Computed values

| Crystal | Symmetry | System | Functional | Result | measured |
|---|---|---|---|---|---|
| Mg6SeTe5 | R3 | - | hybrid DFT (HSE06) | calculated lowest direct band-gap energy E_dir 3.131 eV; directionally averaged hole effective mass (harmonic mean) 0.501 m_e | - |
| ZnCdSe2 | P-4m2 | (001) biaxial strain, ε = +1% | DFT (LDA) | calculated lowest direct band-gap energy E_dir 0.709 eV | unstrained ZnCdSe2 (alloy, F-43m): band gap 2.1 eV (experimental value quoted from Adachi's 2009 compilation) |